Simulation summary

SrSiF6 (space group Fm-3m) / evGW0 from PBE / smallest direct gap from eigenvalue self-consistent GW0 12.72 eV
orthorhombic Nb<sub>3</sub>B<sub>4</sub>H<sub>4</sub> (space group Cmmm), without spin polarization / r²SCAN / ΔH<sub>f</sub> -0.43 eV atom⁻¹
hexagonal KAgSe (space group P6<sub>3</sub>/mmc), element: K / PBEsol, harmonic / lowest Γ-point optical phonon frequency (PBEsol, negative if imaginary) 43 cm⁻¹ / PBEsol maximum zone-center phonon frequency without the nonanalytic term 160 cm⁻¹ / PBEsol frequency of the softest cell-doubling mode (negative values denote imaginary modes) 29 cm⁻¹ / PBEsol minimum phonon frequency ω<sub>min</sub> (negative if imaginary, otherwise set to 0) 0 cm⁻¹ / maximum lattice vibrational frequency at the PBEsol level 198 cm⁻¹ / mean vibrational frequency calculated with the PBEsol functional 105 cm⁻¹
MnNb2VO6 (space group R3) / the learned potential PET-OMATPES, at its own relaxed structure and not DFT's / mean atomic volume of the MLFF-optimized structure 11.44 A^3/atom / MLIP formation energy (MLIP-relaxed structures) -2.395 eV atom⁻¹ / energy relative to competing phases from a machine-learning potential at its own optimized geometries 70 meV atom⁻¹
orthorhombic BaAg<sub>2</sub>SnSe<sub>4</sub> (space group I222) / r2SCAN+rVV10 / theoretical density 5.88 g cm⁻³ / energy relative to competing phases -24 meV atom⁻¹ / E<sub>coh</sub> 3.72 eV atom⁻¹ [experimental value: density 5.941 g/cm³ (orthorhombic, calculated from X-ray cell)]
orthorhombic EuCoO<sub>3</sub> / r²SCAN / saturation magnetisation μ_0M_s 1.33 T / magnitude of the spin polarization at the Fermi level 92 % / energy of the lowest non-ferromagnetic order relative to the ferromagnetic state 5 meV per magnetic atom
hexagonal U<sub>4</sub>ZrSiSb<sub>3</sub> (space group P-6c2) / PBE / max. atomic moment 2.37 μB / saturation magnetisation μ_0M_s 0.00 T / magnitude of the spin polarization at the Fermi level 0.0 % / energy of the lowest non-ferromagnetic order relative to the ferromagnetic state -11 meV per magnetic atom
LiAgF3 (space group Pnma) / r²SCAN / net magnetization 0.00 μ_B/atom
rhombohedral CuBS (space group R3m) / PBE / mean atomic volume 13.4 A^3/atom
rhombohedral K<sub>3</sub>As<sub>11</sub> (space group R3) / r2SCAN+rVV10 / theoretical density 3.56 g cm⁻³ / energy relative to competing phases 81 meV atom⁻¹ / E<sub>coh</sub> 2.85 eV atom⁻¹
scheelite-type potassium pertechnetate / r²SCAN / net magnetization 0.00 μ_B/atom
ZnNi3O4 (space group R-3m) / r²SCAN / max. atomic moment 1.60 μB / saturation magnetisation μ_0M_s 0.00 T / energy of the lowest non-ferromagnetic order relative to the ferromagnetic state -116 meV per magnetic atom
monoclinic bismuth chromite (BiCrO<sub>3</sub>) (space group C2) / PBE+U / mean atomic volume 15.6 A^3/atom [experimental value: BiCrO3 (C2/c): volume 11.78 Å³/atom (7 K, diffraction)]
half-Heusler MnPdSb (space group F-43m), transition: Curie / PBE force theorem, Monte Carlo / Curie temperature T<sub>C</sub> from force-theorem exchange parameters 591 K [experimental value: Curie temperature 500 K]
monoclinic Ti<sub>4</sub>Nb<sub>2</sub>Te<sub>6</sub>Se<sub>3</sub> (space group Cm) / r2SCAN+D4 / calculated bandgap 0.00 eV
trigonal Li<sub>4</sub>BeTeBr<sub>4</sub> (space group P3m1) / r²SCAN / mean atomic volume 24.4 A^3/atom
orthorhombic lead metavanadate (PbV<sub>2</sub>O<sub>6</sub>) (space group Pnma) / r²SCAN / ΔH<sub>f</sub> -2.29 eV atom⁻¹ [experimental value: formation enthalpy -1842 kJ/mol (room-temperature solution calorimetry)]
rhombohedral Fe<sub>4</sub>Pd (space group R-3m) / r²SCAN / mean atomic volume 12.7 A^3/atom
CmIrAl (space group Pnma) / r²SCAN / theoretical density 13.17 g cm⁻³ / energy relative to competing phases -59 meV atom⁻¹ / E<sub>coh</sub> 5.75 eV atom⁻¹ / total DOS at the Fermi energy 0.58 per eV per atom
chalcopyrite CaGeN<sub>2</sub> / HSEsol / ΔH<sub>f</sub> -0.78 eV atom⁻¹
Sr5Cr3Ru3O17 (space group Cm) / r²SCAN / theoretical density 5.59 g cm⁻³ / energy relative to competing phases 125 meV atom⁻¹ / E<sub>coh</sub> 5.32 eV atom⁻¹
monoclinic CePtAu (space group C2/m) / r2SCAN+rVV10 / ΔH<sub>f</sub> -0.91 eV atom⁻¹
monoclinic aluminum hydroxide (Al(OH)<sub>3</sub>) (space group Cm) / r2SCAN+rVV10 / calculated minimum vertical gap between the valence and conduction bands 6.00 eV
rhombohedral Zr<sub>2</sub>AsSe<sub>2</sub> (space group R-3m) / r2SCAN+rVV10 / mean atomic volume 23.3 A^3/atom
orthorhombic LiCoMnO<sub>4</sub> (space group Imma), element: Li / r2SCAN+U / average binding energy of the Li atoms 5.10 eV atom⁻¹ / average voltage for complete lithium deintercalation 5.10 V / relative volume increase over the lattice with all lithium extracted 2.5 % / energy above competing phases after complete Li removal 152 meV atom⁻¹ / largest linear strain after removal of all lithium 1.8 %
orthorhombic Gd<sub>2</sub>MoO<sub>6</sub> (space group Ccce) / r²SCAN / ΔH<sub>f</sub> -3.14 eV atom⁻¹
monoclinic BiGaO<sub>3</sub> (space group Cm) / r2SCAN+rVV10 / theoretical density 8.49 g cm⁻³ / energy relative to competing phases 18 meV atom⁻¹ / E<sub>coh</sub> 4.57 eV atom⁻¹
hexagonal Cs<sub>3</sub>Rb<sub>3</sub>Ta<sub>2</sub>Te<sub>10</sub> (space group P-62m) / r2SCAN+rVV10 / theoretical density 5.57 g cm⁻³ / energy relative to competing phases 36 meV atom⁻¹ / E<sub>coh</sub> 3.45 eV atom⁻¹ / total DOS at the Fermi energy 0.51 per eV per atom
FeScIrO6 (space group P42nm) / r2SCAN+U / mean atomic volume 11.1 A^3/atom
cubic La<sub>2</sub>AlCrO<sub>6</sub> (space group Fm-3m) / r²SCAN / max. atomic moment 2.31 μB / saturation magnetisation μ_0M_s 0.00 T / energy of the lowest non-ferromagnetic order relative to the ferromagnetic state -14 meV per magnetic atom
hexagonal zirconium trichloride (ZrCl<sub>3</sub>) (space group P6<sub>3</sub>/m) / r2SCAN+D4 / mean atomic volume 27.9 A^3/atom [experimental value: ZrCl3 (C2/m): volume 40.84 Å³/atom (diffraction)]
hexagonal Ba<sub>3</sub>SbBO<sub>3</sub> (space group P6<sub>3</sub>/mmc) / PBE / ΔH<sub>f</sub> -2.29 eV atom⁻¹